HSE06 hybrid DFT predicts that TaNaO$_{2}$S (space group P4/mmm, No. 123) has a calculated VBM–CBM gap of 2.24 eV.
PBE+D3(BJ) gives an ultrathin sheet of CdO (remark: without LO-TO splitting) a maximum zone-center phonon frequency (no LO-TO splitting) of 364 cm^-1.
GGA-PBEsol gives Zn$_{3}$SiSe (space group P3m1, No. 156) a mean density of states in a window of roughly ±0.2 eV centred on E$_{F}$ of 0.186 states/eV per atom.
HSE06@PBE gives pyrite-type CdSe$_{2}$ a calculated VBM–CBM gap of 1.53 eV.
GGA-PBE predicts that Sr2MnMoO6 (space group Fm-3m) (at 4.5 GPa) (remark: doubtful) has a mean density of states in a window of roughly ±0.2 eV centred on E$_{F}$ of 0.278 states/eV per atom, a spin polarization near the Fermi level of -50.80 % and a largest local spin magnetic moment μ$_{spin}$ of 1.978 μ_B. As measured, Sr2MnMoO6 (P21/c) at ambient pressure has an ordered moment of 4.17 μB (for Mn, 1.8 K, neutron powder diffraction).
GGA-PBE gives ordered Ge$_{0.5}$Si$_{0.5}$O$_{2}$ (space group I$\bar{4}$, No. 82) (constrained to the SnSiO$_{4}$ lattice) a conduction-band effective mass of 0.57 mₑ.
r2SCAN+rVV10 predicts that Sb2STe2 (space group R3m) has a B$_{0}$ of 36 GPa.
rSCAN predicts that Pb2TiSnO6 (space group I4mm) (remark: doubtful: it includes the strain energy of another functional's geometry) has a ΔE$_{f}$ of -2.09 eV atom⁻¹.
GGA-PBEsol predicts that GaAl$_{2}$As$_{3}$ (space group I$\bar{4}$m2, No. 119) has a volume of 22.9 Å^3/atom.
GGA-PBE predicts that MoWSe$_{2}$Te$_{2}$ (space group P3m1, No. 156) has a calculated VBM–CBM gap of 0.60 eV.
GGA-PBE predicts that BeCdSSe (space group Cm, No. 8) has a conduction-band effective mass of 0.20 mₑ.
r2SCAN meta-GGA predicts that ordered Zr$_{0.2}$Ti$_{0.8}$N (space group I4/m, No. 87) ((001)-plane biaxial strain: +2%, cell clamped out of plane) has a mean density of states in a window of roughly ±0.2 eV centred on E$_{F}$ of 0.450 states/eV per atom, a strain energy of 16.04 meV/atom and an average of the two in-plane principal stresses (tension taken as positive) of 12.31 GPa.
GGA-PBE gives an ultrathin sheet of GaIn$_{4}$AlS$_{6}$ (constrained to the AlIn$_{4}$GaSe$_{6}$ lattice) a mean nearest-neighbour distance of 2.466 Å, a thickness d from the bottommost to the topmost atom of 4.796 Å and a ⟨d⟩ from the S site to its 3 NNs of 2.533 Å.
r2SCAN meta-GGA predicts that ordered Sn$_{0.5}$Ge$_{0.5}$ (space group Pmm2, No. 25) (uniaxially strained by -2% along [010]) (remark: doubtful) has a mean density of states in a window of roughly ±0.2 eV centred on E$_{F}$ of 0.064 states/eV per atom.
PBE+D3(BJ) predicts that CdI2-type HfSe$_{2}$ has a frequency of the lowest Γ-point optical mode (negative values denote imaginary frequencies) of 100.2 cm^-1.
MACE-MPA-0 (machine-learned potential) predicts that rhombohedral C1 Co1 O3 (space group #167) (lattice fixed to that of MnCO₃) has a frequency of the lowest Γ-point optical mode (negative values denote imaginary frequencies) of 84.65 cm^-1.
PET-OMAD-S+D3(BJ) (machine-learned potential) gives MgSbSe3 (space group R-3) a volume of 24.0 Å^3/atom.
r2SCAN meta-GGA gives Ti$_{2}$ZrBa$_{3}$O$_{9}$ (space group Amm2, No. 38) (under biaxial strain of -1% in the (001) plane) a calculated direct gap E$_{g}$,dir of 2.647 eV.
PET-OMat-S (machine-learned potential) predicts that VZr$_{2}$Hf$_{2}$N$_{5}$ (space group R$\bar{3}$m, No. 166) has a ΔE$_{f}$ of -1.65 eV atom⁻¹.
GGA-PBE predicts that Cd2LaSbO6 (space group R-3) has a conduction-band effective mass of 0.31 mₑ.
DFT-LDA predicts that In$_{2}$NP (space group P3m1, No. 156) has a volume of 19.6 Å^3/atom.
MACE-MPA-0 (machine-learned potential) gives AgLaSb$_{2}$ (space group P4/nmm, No. 129) a ΔE$_{f}$ of -0.76 eV atom⁻¹.
GGA-PBE gives MnPbSe$_{2}$ (space group I4$_{1}$/amd, No. 141) (constrained to the CaMnSe$_{2}$ lattice) a mean nearest-neighbour distance of 2.768 Å and a ⟨d⟩ from the Pb site to its 6 NNs of 3.022 Å.
rSCAN gives HfTi$_{2}$CrN$_{4}$ (space group Pmmm, No. 47) (under biaxial strain of +2% in the (001) plane) a mean density of states in a window of roughly ±0.2 eV centred on E$_{F}$ of 0.406 states/eV per atom, a spin polarization near the Fermi level of -1.80 % and a largest local spin magnetic moment μ$_{spin}$ of 2.637 μ_B.